crystal	space group	method	volume [Å³/atom]	experiment
Ag5Ba6Pd	Cmmm	r2SCAN+D3(BJ)-ATM	32.2	-
Mn2Fe4Ni	R-3m	MEAM (force field)	11.8	-
BeHg9Mg2S6Te6	Cm	r²SCAN	29.1	-
LaAlS3	R-3c	WC	20.3	-
GeIrTi	P-62m	PET-MAD-S 1.6 (machine-learned potential)	15.2	-
Pt5Yb	P6/mmm	SevenNet-0 (machine-learned potential)	18.4	-
ordered Zr0.5Ti0.5Pd3	P63/mmc	HISS	15.2	-
MgO8V2Zn2	C2/m	HSE06	11.1	-
Zr3PtCu2Al3	P-62m	PBEsol	16.6	-
Na2O4W	R-3	r²SCAN	18.2	Na2O4W (Fd-3m): volume 13.59 Å³/atom (298 K, diffraction)
AgLa10Pb6Zn	P-31m	PBEsol	30.8	-
CoIr2	I4/mmm	PBEsol	12.9	-
Mo2TaTi2	R-3m	MACE-MPA-0 (machine-learned potential)	16.4	-
CoPdMnNi	C2/m	PBEsol	11.6	-
CoPt3	R-3m	SevenNet-0 (machine-learned potential)	14.7	CoPt3 (Pm-3m): volume 14.06 Å³/atom (diffraction)
As2Ba4BiSbZn2	Pm	HSE06	35.9	-